DFT results

quartz-type GeO2, -1.2% (0001) biaxial strain by rigid-ion Morse (force field) => strain-induced change in total energy 0.592 meV atom⁻¹, mean in-plane stress (negative in compression) -0.485 GPa
CaCu5-type Co5Y by WC => net magnetization 1.16 μ_B/atom [experiment: saturation moment per atom = 1.402 μB (CaCu5 type hexagonal, single crystal, 4 K, SQUID magnetometry)]
rubidium thallium telluride RbTlTe (space group Pnma) by PET-MAD-S 1.6 (machine-learned potential) => incompressibility 13 GPa
AlB2N3 (space group Cmc2_1), at 12 GPa by HSE06@PBE => theoretical minimum vertical band gap 6.106 eV
Hf3ZrO8 (space group P-42m) by DFT-PBEsol => mass density 9.609 g/cm^3, average distance from each atom to its closest neighbor 2.057 angstrom
iron nickel germanide FeNi2Ge (space group P4/mmm), -1% (001) biaxial strain by DFT-PBE (remark: not the ground state) => net magnetization 0.61 μ_B/atom
Li5O5Sb (space group C2/m) by HSE06@PBE => theoretical minimum vertical band gap 4.897 eV
LiOH (space group R3m) by DFT (LDA) => theoretical minimum vertical band gap 4.721 eV
scandium gallium oxide Sc3GaO6 (space group R3), -1.5% (11-20) biaxial strain by revTPSS (remark: doubtful) => electron band mass 1.79 m0
scandium tantalum oxide ScTaO4 (space group Cmc2_1), at 10 GPa by DFT-r2SCAN => a-axis length 3.704 angstrom, lattice parameter b 14.95 angstrom, cell length c 5.093 angstrom, mass density 6.828 g/cm^3, average distance from each atom to its closest neighbor 1.933 angstrom, min. Sc–1NN distance 2.035 angstrom
intermetallic RuNi2Ga (space group Fm-3m), at 4 GPa by DFT-PBE => net magnetization 0.29 μ_B/atom
K2CO3 (space group P63/mmc), +3% uniaxial strain along [0001] by DFT-PBE => strain-induced change in total energy 0.619 meV atom⁻¹, stress along the uniaxial loading direction (positive for tension) 0.555 GPa
barium copper sulfide Ba2CuS3 (space group P-6), at 3 GPa by DFT-PBE (remark: doubtful: the average over energy may be far from the value at the Fermi level itself, and can even change the other way) => mean density of states in a window of roughly ±0.2 eV centred on EF 0.666 states/eV per atom, spin polarization near the Fermi level -33.50 %
lanthanum silver titanium oxide LaAgTi2O6 (space group P4/mmm), ε_biax = +3.6% in the (001) plane, all other strains zero by DFT-PBE => average distance from each atom to its closest neighbor 2.148 angstrom, min. Ag–1NN distance 2.851 angstrom, longest Ag–X distance (X = first-shell neighbor) 2.950 angstrom
F2LiMn2N2 (space group Cm), +0.5% (001) biaxial strain by DFT-PBE (remark: not the ground state) => mean atomic volume 11.7 Å^3/atom
C15 TaV2, -4.5% (001) biaxial strain by SevenNet-0 (machine-learned potential) => strain-induced change in total energy 44.54 meV atom⁻¹, mean in-plane stress (negative in compression) -10.65 GPa
CuTe2I (space group P21/c), +4.5% shear strain between [001] and [010] by DFT-HSE06 => theoretical minimum vertical band gap 1.603 eV [experiment: unstrained CuTe2I (P21/c): optical gap = 1.2 eV (single crystal, 298 K, spectral reflectance)]
yttrium scandium nitride YSc2N3 (space group Immm), at 4 GPa by DFT-PBE => a-axis length 3.261 angstrom, lattice parameter b 4.643 angstrom, cell length c 9.806 angstrom, mass density 4.941 g/cm^3, average distance from each atom to its closest neighbor 2.264 angstrom, min. Y–1NN distance 2.321 angstrom
α-quartz BeF2 (space group P3_121) by DFT (LDA) => theoretical minimum vertical band gap 8.139 eV
barium nitride Ba3N (space group P6_3/mcm), ε_[0001] = -1%, uniaxial by DFT-PBE => mean density of states in a window of roughly ±0.2 eV centred on EF 0.767 states/eV per atom, strain-induced change in total energy 0.833 meV atom⁻¹, stress along the uniaxial loading direction (positive for tension) -0.490 GPa
tantalum niobium phosphide TaNb3P4 (space group Cmmm) by DFT-PBE => mean atomic volume 16.3 Å^3/atom
intermetallic SmCo2Al3 (space group P6/mmm), +1% (0001) biaxial strain by DFT-PBEsol (remark: doubtful: the reference from which the result counts may be unsound) => strain-induced change in total energy -0.236 meV atom⁻¹
silver chromium selenide AgCrSe2 (space group R3m), ferromagnetic (10-11) planes stacked antiferromagnetically by DFT-PBEsol => mean atomic volume 20.0 Å^3/atom [experiment: AgCrSe2 (R3m): volume = 20.74 Å³/atom (300 K, diffraction)]
Sr2ZrGeO6 (space group C2/m) by rigid-ion Morse (force field) (remark: doubtful) => mean atomic volume 12.7 Å^3/atom